Computed values

* orthorhombic In8P7As (space group Fmm2): DFT-HSE06 calculated direct band gap 1.335 eV
* tetragonal CaSrTi2O6 (space group P4/mmm): revTPSS calculated direct band gap 2.276 eV
* orthorhombic Si2CN4 (space group Aea2), +2.4% biaxial strain parallel to (001): GLLB-SC calculated direct band gap 7.093 eV
* CaLa2S4 (space group I-42d), +2% biaxial strain in the (001) plane: DFT-PBEsol calculated direct band gap 2.170 eV; vs measured: unstrained CaLa2S4 (Th3P4 type, I-43d): band gap = 2.7 eV (powder)
* tetragonal Ba2TiSnO6 (space group P4/mmm), +1% biaxial strain parallel to (001): DFT-HSE06 calculated direct band gap 3.392 eV
* cubic CsPbBr3 (space group Pm-3m): GW (G0W0 from PBE) calculated direct band gap 2.499 eV
* orthorhombic NaNO2 (space group Imm2), uniaxially strained by +1% along [010]: HSE06@PBE calculated direct band gap 4.590 eV; vs measured: unstrained NaNO2 (Imm2): optical gap = 3.14 eV (293.15 K, optical absorption edge)
* spinel Si3N4: B3LYP calculated direct band gap 5.353 eV; vs measured: band gap = 4.8 eV (cubic spinel, powder, soft X-ray absorption and emission spectroscopy)
* ScBN2 (space group P3m1): DFT-PBEsol calculated direct band gap 2.067 eV
* wurtzite BeSe (space group P63mc), -3% biaxial strain parallel to (0001): HSE06@PBE calculated direct band gap 4.956 eV; vs measured: unstrained BeSe (zincblende, F-43m): smallest direct gap = 5.5 eV (direct gap at zone centre)
* trigonal In2GaP3 (space group P3m1): HSE06@PBE calculated direct band gap 1.323 eV
* rhombohedral ScInGa2O6 (space group R3): WC calculated direct band gap 2.576 eV
* M'-type LuTaO4, +2% biaxial strain parallel to (001): DFT-PBEsol calculated direct band gap 4.321 eV
* tetragonal KN3 (space group P4/mmm): HSE06@PBE calculated direct band gap 4.798 eV
* rhombohedral Cd2SnGeO6 (space group R3), +2.4% biaxial strain parallel to (0001): HSE06@PBE calculated direct band gap 2.393 eV
* InAlSb2 (space group R3m): PW91 calculated direct band gap 0.232 eV
* trigonal SnSiC2 (space group P3m1), in the PbSiC2 lattice: DFT-PBEsol calculated direct band gap 1.523 eV
* rhombohedral GaBP2 (space group R3m), (0001) biaxial strain, ε∥ = +2%, ε⊥ = 0: PBE+D4 calculated direct band gap 1.080 eV
* monoclinic SnC3O8 (space group C2): GW (G0W0 from PBE) calculated direct band gap 5.265 eV
* half-Heusler YNiSb: GW (G0W0 from PBE) calculated direct band gap 1.599 eV
* α-Zn3P2 (space group P42/nmc), +2% biaxial strain in the (100) plane, other dimensions held: DFT-PBEsol calculated direct band gap 0.162 eV; vs measured: unstrained Zn3P2 (tetragonal, P42/nmc): band gap = 1.5 eV (direct)
* monoclinic AuScCl4 (space group C2/m), at 6 gigapascals: GW (G0W0 from PBE) calculated direct band gap 2.711 eV
* orthorhombic Tl2InI3 (space group Cmmm), at 3 gigapascals: HSE06@PBE calculated direct band gap 1.367 eV
* GaAl3O6 (space group Cm), -1% biaxial strain in the (100) plane: DFT-PBE calculated direct band gap 3.951 eV; vs measured: GaAl3O6 (alloy, R-3c): band gap = 7.88 eV (film, XPS energy-loss onset)
* cubic BaHF (space group F-43m): TPSS calculated direct band gap 4.424 eV
* HfSe2, isolated sheet: DFT (LDA) calculated direct band gap 1.297 eV
* In2GaPAs2 (space group Cm), +1% uniaxial strain along [001]: HSE06@PBE calculated direct band gap 0.763 eV
* monoclinic SiGe (space group Pm), uniaxially strained by -2% along [001]: GFN1-xTB (tight binding) (remark: doubtful: the gap is so narrow that the bands may be crossed or inverted) calculated direct band gap 0.254 eV
* HfZrSe4, isolated sheet, -2.4% in-plane uniaxial strain perpendicular to the shortest lattice vector: HSEsol calculated direct band gap 0.829 eV
* tetragonal CdSn3O4 (space group P4mm), in the MgSn3O4 lattice: DFT-HSE06 calculated direct band gap 1.718 eV
* trigonal Mg2HgSTe2 (space group P3m1): RPBE calculated direct band gap 0.646 eV
* monoclinic LaYO3 (space group C2/m), -1% biaxial strain parallel to (001): DFT-PBEsol calculated direct band gap 4.092 eV